r2SCAN+D4 run on C15 LuFe2 finished: energy of formation = -0.05 eV/atom
vdW-DF2 run on smithsonite (zinc(II) carbonate) finished: energy of formation = -1.53 eV/atom; vs lab value: formation enthalpy -1.6848 eV/atom (smithsonite, 298 K)
DFT (PBE) run on C14 TiCr2 in #194 finished: energy of formation = -0.09 eV/atom
optB88-vdW run on Cs2ZnGe3Te8 in #19 finished: energy of formation = -0.42 eV/atom
HSE06 hybrid DFT run on Tl2TeI6 in #14 finished: energy of formation = -0.42 eV/atom
revPBE run on Ba2BiFeS5 in #62 finished: energy of formation = -1.16 eV/atom
r2SCAN+D4 run on Ca5(BO3)3F in #8 finished: energy of formation = -3.26 eV/atom
r2SCAN+rVV10 run on Ni3V2O8 in Cmce finished: energy of formation = -2.01 eV/atom
optB86b-vdW run on CsDyCdSe3 in #63 finished: energy of formation = -1.40 eV/atom
rVV10 run on ErSi (erbium monosilicide) in #63 finished: energy of formation = -0.72 eV/atom
DFT (PBE) run on TaCl5 (tantalum(V) chloride) in #12 (remark: it relaxed far from the starting structure) finished: energy of formation = -1.41 eV/atom; vs lab value: formation enthalpy -859 kJ/mol (monoclinic, 298 K)
vdW-DF2 run on MnP-type iridium monosilicide finished: energy of formation = -0.47 eV/atom; vs lab value: formation enthalpy -128.8 kJ/mol (powder, high-temperature direct synthesis calorimetry)
HSE06, corrected for spin-orbit coupling run on LaPdBi in F-43m finished: energy of formation = -1.19 eV/atom
vdW-DF3-opt2 run on FeSi-type RuGe finished: energy of formation = -0.24 eV/atom
LAK run on GdIn3 in #221 finished: energy of formation = -0.46 eV/atom
PBE0 run on ThRh3 in Pm-3m finished: energy of formation = -0.95 eV/atom; vs lab value: formation enthalpy -241 kJ/mol, or -0.625 eV/atom (high-temperature direct synthesis calorimetry)
BLYP run on ErPO4 in I41/amd finished: energy of formation = -3.07 eV/atom; vs lab value: formation enthalpy -3.429 eV/atom (powder, 298 K, oxide-melt drop solution calorimetry)
vdW-DF-cx run on rhombohedral titanous fluoride finished: energy of formation = -3.38 eV/atom; vs lab value: formation enthalpy -343.1 kcal/mol (298 K)
HSEsol run on MnNi in #123 finished: energy of formation = -0.44 eV/atom
r2SCAN meta-GGA run on Mo3Sb7 in Im-3m finished: energy of formation = 0.01 eV/atom
HSEsol run on potassium blue bronze (K3Mo10O30) finished: energy of formation = -2.01 eV/atom
vdW-DF3-opt2 run on LaIr2 in #227 finished: energy of formation = -0.74 eV/atom
optB88-vdW run on chalcopyrite lithium indium ditelluride finished: energy of formation = -0.64 eV/atom
HSEsol run on B6P in R-3m finished: energy of formation = -0.33 eV/atom; vs lab value: formation enthalpy -129.7 kJ/mol (298 K, from white phosphorus; uncertainty up to 25 kcal/mol; assumed Debye temperature used, vapour equilibrium)
DFT-LDA run on α-molybdic anhydride finished: energy of formation = -2.18 eV/atom; vs lab value: formation enthalpy -745 kJ/mol, or -1.93 eV/atom (orthorhombic, 298 K)
SCAN run on Na2Ti2Sb2O in I4/mmm finished: energy of formation = -1.22 eV/atom
vdW-DF3-opt2 run on mixed-valence perovskite CsAuI3 finished: energy of formation = -0.72 eV/atom
r2SCAN meta-GGA run on pyromorphite (lead chloride phosphate) finished: energy of formation = -2.04 eV/atom
HSE06+D3 run on Sc5Si3 in #193 finished: energy of formation = -0.92 eV/atom; vs lab value: formation enthalpy -719.1 kJ/mol (solute-solvent drop calorimetry at 1473 K)
r2SCAN meta-GGA run on Ga2Sn2S5 in Pna21 finished: energy of formation = -0.69 eV/atom
HSE06 hybrid DFT run on Fe2Ge3 in #116 finished: energy of formation = 0.16 eV/atom
revTPSS run on InBr3 (indium tribromide) in #12 (remark: it relaxed far from the starting structure) finished: energy of formation = -0.89 eV/atom; vs lab value: formation enthalpy -428.9 kJ/mol (298 K)